DFT results

Experimentally, PbHfO3 (Pbam) at ambient pressure has a volume of 14.10 Å³/atom (100 K, diffraction).
Q: What does r2SCAN meta-GGA give for cubic PbHfO3 (space group Pm-3m) (at 8 GPa)?
A: The volume is 13.3 Å³ per atom.

Task: estimate the PET-MAD-S 1.6 (machine-learned potential) result for GaAlSe3 (space group R-3c).
Answer: volume 22.2 Å³ per atom

Task: estimate the SevenNet-l3i5 (machine-learned potential) result for Pt4GeSi3 (space group Pmn21) (+2.4% biaxial strain in the (010) plane).
Answer: volume 16.1 Å³ per atom

Task: estimate the PET-OMat-S (machine-learned potential) result for TiTa2Nb2N5 (space group R3m).
Answer: volume 10.7 Å³ per atom

Task: estimate the DFT-LDA result for Ba8NBi4F (space group C2/m) (under uniaxial strain of -0.5% in the [001] direction).
Answer: volume 35.9 Å³ per atom

Experimentally, Al2SiO5 (P-1) has a volume of 9.19 Å³/atom (diffraction).
Q: What does DFT (PBE) give for kyanite (Al2SiO5)?
A: The volume is 9.5 Å³ per atom.

Q: What does DFT (PBE) give for BaSrIn4Bi4 (space group P-3m1)?
A: The volume is 38.5 Å³ per atom.

Task: estimate the DFT (PBE) result for Cs2AuBiI6 (space group P4/mmm).
Answer: volume 46.4 Å³ per atom

When PtSe2 (P-3m1) is measured, the volume is 20.18 Å³/atom (diffraction).
Task: estimate the rVV10 result for 1T-PtSe2 (space group P-3m1).
Answer: volume 21.8 Å³ per atom

Q: What does r²SCAN+rVV10 give for ZnSnSeTe (space group P-6m2)?
A: The volume is 34.4 Å³ per atom.

Task: estimate the SevenNet-0 (machine-learned potential) result for PbRu3O8 (space group Cmmm) (-1% biaxial strain in the (001) plane).
Answer: volume 11.7 Å³ per atom

Q: What does DFT-LDA give for PbSn (space group Pm-3m)?
A: The volume is 28.2 Å³ per atom.